AlHf3N (space group Cmcm), indium incorporated on the aluminum sublattice, sublattice concentration 1/6 by DFT (r2SCAN) -> density of states N(E) averaged over approximately EF ± 0.4 eV 0.459 states/eV per atom
Fe3Mn5 (space group Cmmm), zinc incorporated on the iron sublattice (next to 4 Fe and 8 Mn), sublattice concentration 1/12 by DFT (PBEsol) (remark: doubtful) -> ΔE_sub 0.3 eV
1T'-tungsten ditelluride (space group P2_1/m), sheet, 2-layer-thick film by rev-vdW-DF2 -> work function 4.7 eV [measured: WTe2 (Pmn21): work function 4.9 eV ((001) face, laser ARPES)]
Ga2In2N3As (space group R3m) by DFT (r2SCAN) -> density of states N(E) averaged over approximately EF ± 0.4 eV 0.066 states/eV per atom
MoTaS3Te (space group Pm), nitrogen incorporated on the sulfur sublattice (site 1 of 6), sublattice concentration 1/12 by vdW-DF3-opt2 -> density of states N(E) averaged over approximately EF ± 0.4 eV 0.414 states/eV per atom
Ir2Ni3Cu3Al8 (space group P4mm) by BLYP -> density of states N(E) averaged over approximately EF ± 0.4 eV 0.332 states/eV per atom
As2Te3, Cl substituting for Te (3-fold site) in a sheet, 16.7% Cl by DFT (r2SCAN) -> thickness between the outermost atoms 6.869 Å, mean distance between the dopant and its 3 nearest neighbours 2.905 Å
V2NbC (space group Cmcm) by r2SCAN+D3(BJ)-ATM -> cell volume per atom 12 Å3/atom
Cd2Fe7MnTa2 (space group Pm) by DFT (r2SCAN) (remark: doubtful: it includes the strain energy of another functional's geometry) -> enthalpy of mixing ΔH_mix from the F-43m end members TaFe4Cd and TaMn4Cd -2.877 meV/atom
Fe3Si (space group Fm-3m), Zn substituting for Fe (next to 4 Fe and 4 Si), 1 in 24 by PBEsol+DMFT -> largest paramagnetic-state d-shell local moment at long times 2.306 Bohr magnetons, maximum equal-time d-shell moment 2.579 Bohr magnetons
Pd3IrSc2Si4 (space group C222), silver incorporated on the palladium sublattice (4-fold site), sublattice concentration 1/9 by DFT (PBEsol) -> ΔE_sub 1.8 eV
GaNiFe2 (100) (space group I4/mmm), 6.9 Å thick layer by DFT (PBEsol) -> surface energy per unit area 2.3 J/m2
Ga4RhSc5 (101) (space group P4/mmm), 12.9 Å thick layer by WC (remark: doubtful) -> density of states N(E) averaged over approximately EF ± 0.2 eV 0.573 states/eV per atom
Ta5HfC6 (space group P-3m1), neutral tantalum-on-hafnium antisite defect, 48-atom supercell, referenced to the pure elements by PET-MAD-S 1.6 (machine-learned potential) -> E_f 0.9 eV
RhIrLaSb2 (100) (space group P4/nmm), 6.8 Å thick layer by SevenNet-l3i5 (machine-learned potential) -> surface energy per unit area 0.8 J/m2
BiCuBa2O6 (space group I4/mmm), cadmium incorporated on the copper sublattice, sublattice concentration 1/4 by AM05 (remark: doubtful) -> total spin magnetic moment of the cell 0.006 Bohr magnetons, max. atomic spin moment ms 0.001 Bohr magnetons
Cu2VSe2S2 (space group Cmm2) by DFT (r2SCAN) -> density of states N(E) averaged over approximately EF ± 0.4 eV 0.637 states/eV per atom
NiLu (010) (space group Pnma), 8.0 Å thick layer by hybrid DFT (HSE06) -> density of states N(E) averaged over approximately EF ± 0.2 eV 0.541 states/eV per atom
Au2Y2Si3 (space group P2_1/m), neutral gold-on-silicon antisite defect (3-fold site), 28-atom supercell, referenced to the pure elements by r2SCAN+SOC (remark: doubtful: it includes the strain energy of another functional's geometry) -> E_f -0.6 eV
YGe2NbO6 (010) (space group Amm2), 9.3 Å thick layer by SOGGA (remark: doubtful: it includes the strain energy of another functional's geometry) -> surface energy per unit area 0.6 J/m2
BiCaBa2O6 (space group R-3), cadmium incorporated on the calcium sublattice, sublattice concentration 1/4 by DFT (PBEsol) -> ΔE_sub 4.2 eV
WVTi (100) (space group P4/nmm), 6.2 Å thick layer by DFT (PBEsol) -> surface energy per unit area 2.8 J/m2
Ba2InGa7 (space group P-4m2), neutral Ba-on-Ga antisite (site 2 of 5), 30-atom cell by DFT (r2SCAN) -> density of states N(E) averaged over approximately EF ± 0.4 eV 0.273 states/eV per atom
Ga9ScY2 (space group P4/mmm) by EV93 -> density of states N(E) averaged over approximately EF ± 0.4 eV 0.383 states/eV per atom